| compound | symmetry | case | functional | remark | result | experiment |
|---|---|---|---|---|---|---|
| Pd4Au3Pb | I4/mmm | - | r2SCAN | - | formation energy per atom -0.19 eV atom⁻¹ | - |
| Ca2InN4P | Pmn21 | - | r2SCAN | - | STH level depth 0.60 eV; hole self-trapping energy 0.15 eV | - |
| InO4Ru | P21/c | - | r2SCAN+rVV10 | - | average volume per atom 11.6 Å³ per atom | - |
| eulytine (bismuth orthosilicate) | - | - | HSE06 | - | theoretical Eg^dir 5.40 eV | optical gap 4.35 eV (single crystal, transmission cut-off wavelength) |
| RbDyMgSe3 | Cmcm | - | r2SCAN | - | rigidity modulus 14 GPa; modulus of elasticity in tension 35 GPa | - |
| zinc metavanadate (ZnV2O6) | C2/m | - | HSE06 (on a learned potential's structures, which DFT didn't relax again where its forces were small, with any size correction from that potential's own relaxations, and in HSE06's lattice) | here with no correction for the supercell's size | HSE06 migration barrier of interstitial Cu along the lowest-energy path 0.355 eV | - |
| Hg2CdTeSe2 | Cmc21 | interstitial S | the study of a defect in HSE06 (with r2SCAN+rVV10's lattice and size correction) | - | HSE06 donor charge transition level below the conduction band minimum 0.22 eV; HSE06 depth of the defect's deepest level from the nearer band edge 0.22 eV | - |
| neighborite (sodium magnesium fluoride) | - | - | r2SCAN | - | theoretical energy gap 8.04 eV | - |
| B2IrV2 | Pnnm | - | r2SCAN | - | mass density 10.37 g cm⁻³; energy above the lowest-energy combination of other phases 50 meV/atom; cohesive energy 6.52 eV atom⁻¹; DOS at the Fermi level 0.50 per eV per atom | - |
| ZnGeTeO6 | P42nm | neutral O vacancy | r2SCAN | - | vacancy-induced change in total magnetic moment 0.00 μB | - |
| Ag24F48Mg7Ti | P-1 | - | r2SCAN | the magnetic order is undecided | magnetization M 0.07 μ_B/atom | - |
| Zr2AsTe2 | R-3m | - | r2SCAN+rVV10 | - | mass density 6.48 g cm⁻³; energy above the lowest-energy combination of other phases -17 meV/atom; cohesive energy 5.18 eV atom⁻¹; DOS at the Fermi level 0.34 per eV per atom | - |
| Ti2GaGe3 | Amm2 | (001) surface | r2SCAN | on the first side of (001), next to Ge and Ti | DFT-r2SCAN reaction barrier for N2 dissociation starting from the free molecule and clean surface 1.37 eV | - |
| Gd5Ni2Bi | I4/mcm | (001) surface | r2SCAN | on the Gd side of (001), next to Gd | energy of dissociatively adsorbed H2 with adjacent fragments, using the r²SCAN functional -1.61 eV | - |
| CuGeAsSe | Pca21 | - | r2SCAN | - | theoretical energy gap 0.08 eV | - |
| NaNiO6Pt2 | C2/m | - | r2SCAN | - | mass density 7.13 g cm⁻³; energy above the lowest-energy combination of other phases 5 meV/atom; cohesive energy 4.38 eV atom⁻¹ | - |
| TiCrAs2 | P-3m1 | - | r2SCAN | - | average volume per atom 17.1 Å³ per atom | - |
| CuHfSi2 | P4/nmm | compare: mixture | RPBE | - | Eg (RPBE) 0.00 eV | - |
| Ge11N16Sn | Pm | - | r2SCANh | - | magnetization M 0.00 μ_B/atom | - |
| wurtzstannite Cu2GeHgS4 | - | Mg in an interstitial position | r2SCAN, against HSE06's band edges | - | donor ionization energy 0.23 eV; ionisation energy of the defect's deepest level with respect to the closer band edge 0.23 eV | - |
| BaUSi2O8 | Cmcm | - | r2SCAN+rVV10 | - | magnetization M 0.00 μ_B/atom | - |
| BEuPd3 | Pm-3m | - | r2SCAN | - | largest atomic magnetic moment 6.71 μB; saturation magnetisation μ_0M_s 0.00 T; spin polarization ratio at the Fermi energy (absolute value) 0.00 %; energy change from FM to the most stable non-FM ordering -12 meV per magnetic atom | - |
| Ga5As3Te3 | Pmm2 | (120) surface | r2SCAN+rVV10 | - | specific surface energy 0.68 J/m² | - |
| La4N4Zr | C2/m | - | r2SCAN | - | formation energy per atom -1.42 eV atom⁻¹ | - |